| crystal | symmetry | case | method | remark | result | expt. |
|---|---|---|---|---|---|---|
| LaCrC2 | Amm2 | spins 120° spiral | DFT (PBEsol) | - | largest spin moment on one atom 0.825 μB; density of states within about 0.4 eV of the Fermi level 0.694 states/eV per atom | - |
| Ge₂S₃H₂ | R-3 | (0001) plane strained biaxially by -1.5% | GW (G0W0 from r2SCAN) | - | computed smallest direct gap 4.669 eV | - |
| Ba2Sb2O7 | C2/m | on the lattice of Ba2As2O7 | DFT (PBEsol) | - | hole mass (harmonic mean over directions) 1.408 m_e | - |
| Mg4PdPt2 | R-3m | - | DFT (PBEsol) | without LO-TO splitting | highest zone-center phonon frequency 309 cm-1 | - |
| SnBr₂ | Pnma | +1.5% [001] uniaxial strain | hybrid DFT (HSE06) | - | computed smallest direct gap 3.149 eV | unstrained SnBr2 (Pnma): band gap = 3.4 eV (powder, 300 K, diffuse reflectance) |
| NbCrMo₂C₂N₂ | P-3m1 | - | optPBE-vdW | - | volume 10.2 Å³/atom | - |
| MgZn₃S₃Te | P3m1 | shear strain of +6.75% between the [0001] and [1-100] directions | PET-MAD-S 1.6+D3(BJ) (machine-learned potential) | - | energy relative to the unstrained cell 6.256 meV/atom; shear stress 1.264 GPa | - |
| RbK₅P₂ | P3m1 | - | DFT (PBEsol) | doubtful: the gap is so narrow that the bands may be inverted | mean electron effective mass 0.12 m_e | - |
| InGa₆As₇ | R3m | - | GFN1-xTB (tight binding) | - | volume 24.2 Å³/atom | - |
| AsVO₄ | I4₁/a | - | hybrid DFT (HSE06) | - | onset of strong absorption (10 per μm) 2.408 eV; reflectance at 589 nm 30.51 %; refractive index at 589 nm 3.467; extinction coefficient at 589 nm 0.002; refractive index at 193 nm 2.706; extinction coefficient at 193 nm 1.753 | - |
| MgZn6Se5Te2 | R3m | +1.6% biaxial strain in the (0001) plane, other dimensions held | DFT (r2SCAN) | - | hole mass (harmonic mean over directions) 0.396 m_e; energy relative to the unstrained cell 4.858 meV/atom; mean in-plane stress, positive in tension 1.997 GPa | - |
| ZnNi2Br6 | P-31m | on the lattice of CdNi2Br6 | r2SCAN+rVV10 | - | net magnetic moment 0.44 μB/atom | - |
| CdGaSiN₃ | Cc | - | DD-r2SCANH | - | computed band gap 3.35 eV | - |
| Al₄Se₄TeS | Pmm2 | (100) plane strained biaxially by +1.5% | DFT (r2SCAN) | doubtful | mean electron effective mass 0.33 m_e | - |
| V2Ru3 | I4/mmm | - | DFT-LDA | - | computed band gap 0.00 eV | - |
| HfSn2ZrS8 | C2/m | - | rMS-RPBEl | - | formation energy -0.86 eV/atom | - |
| TiPt₃Li₂ | Cmmm | - | r2SCAN+SOC | - | formation energy -0.80 eV/atom | - |
| CdZn₄S₂Se₃ | R3m | (0001)-plane biaxial strain: +2.4%, cell clamped out of plane | DFT (r2SCAN) | - | mean electron effective mass 0.14 m_e | - |
| Cu₄In₂Al₂S₆TeSe | P1 | pressurized to 1 GPa | hybrid DFT (HSE06) | - | computed band gap 1.87 eV | - |
| Ti₂TaMoRh₂ | P4mm | same cell size and shape as Ti₂TaMoCu₂ | DFT (r2SCAN) | - | bulk modulus 213 GPa | - |
| MoCo₂Ti | P4/mmm | pressurized to 10 GPa | DFT (PBEsol) | - | density of states within about 0.2 eV of the Fermi level 1.111 states/eV per atom; mean Fermi velocity 3.609 10⁵ m/s; enthalpy relative to the I4/mmm structure 8.93 meV/atom | - |
| elpasolite Cs₂KCrF₆ | - | - | PBEsol+DMFT | - | largest lasting moment of a d shell in the paramagnet 2.930 μB; largest instantaneous moment of a d shell 3.012 μB | - |
| Au₄InSb₃ | Cmmm | (010)-plane biaxial strain: +1.5%, cell clamped out of plane | MACE-MPA-0 (machine-learned potential) | - | energy relative to the unstrained cell 5.018 meV/atom; mean in-plane stress, positive in tension 2.128 GPa | - |
| InGa₆P₄As₃ | R3m | - | PET-OMat-S (machine-learned potential) | - | shear modulus (Hill average) 39.69 GPa; Young's modulus (Hill average) 98.77 GPa; elastic constant C11 123.0 GPa; elastic constant C12 37.10 GPa; elastic constant C13 30.81 GPa; elastic constant C33 136.2 GPa | - |
| Be2Ag4SiGeTe8 | Amm2 | - | DFT (PBEsol) | - | density of states within about 0.4 eV of the Fermi level 0.252 states/eV per atom | - |
| In₆WO₁₂ | R-3 | +3.6% [0001] uniaxial strain | DFT (r2SCAN) | - | volume 12.6 Å³/atom | unstrained In6WO12 (R-3): volume = 12.19 Å³/atom (diffraction) |
| TiWMoCo | Imm2 | on the lattice of TiNbMoCo | SOGGA11 | - | density of states within about 0.2 eV of the Fermi level 1.174 states/eV per atom; mean Fermi velocity 2.798 10⁵ m/s; spin polarisation near the Fermi level 5.16 %; largest spin moment on one atom 0.753 μB | - |
| LaV₂O₆ | C2/m | - | DFT (r2SCAN) | - | net magnetic moment 0.11 μB/atom | - |
| CdZnTe₂ | R3m | (0001) plane strained biaxially by -1% | optB88-vdW | - | lowest optical phonon at the zone centre (negative if imaginary) 25.68 cm⁻¹ | - |
| Ga₂S₂Te | R-3m | - | rev-vdW-DF2 | - | formation energy -0.45 eV/atom | - |
| TiIn₇ | Fm-3m | - | SevenNet-l3i5 (machine-learned potential) | - | longitudinal speed of sound in a polycrystal 2.738 km/s; transverse speed of sound in a polycrystal 0.858 km/s; elastic Debye temperature 100.5 K | - |
| H4Hg2N2BrCl | Pmm2 | - | DD-r2SCANH | - | computed smallest direct gap 4.618 eV | - |